Simulation summary

When B2 TiCu (Pm-3m) (started as CsCl type) is calculated with PBE, the density of states within about 0.2 eV of the Fermi level is 1.836 states/eV per atom and the mean Fermi velocity is 2.059 10⁵ m/s. We ran revPBE on rock-salt NaF (Fm-3m) (+4.5% shear strain between [001] and [110]) and found that its calculated smallest direct gap is 6.252 eV. As measured, unstrained NaF (Fm-3m) has a band gap of 11.5 eV. We ran PBE on MnZnSe2 (P3m1) and found that its calculated band gap is 0.29 eV. When L10 NiCu (P4/mmm) (ε_biax = +1.5% in the (100) plane) is calculated with EAM (force field), the volume is 11.8 Å³/atom. When Pb2HfTiO6 (I4/m) (-0.8% biaxial strain in the (001) plane) is calculated with HSE06, the calculated smallest direct gap is 3.577 eV. We ran AM05 on ZnTe (F-43m) and found that its volume is 28.3 Å³/atom. Experiment gives it a volume of 28.22 Å³/atom (diffraction). When Ta2NbN3 (P6_3/mmc) is calculated with PBEsol, the lattice constant a is 2.896 Å, the lattice constant c is 17.52 Å, the density is 12.97 g/cm³ and the mean distance to the nearest neighbour is 2.213 Å. When NbRe3 (P2/m) is calculated with PET-OMAD-S (machine-learned potential), the formation energy is 0.05 eV/atom.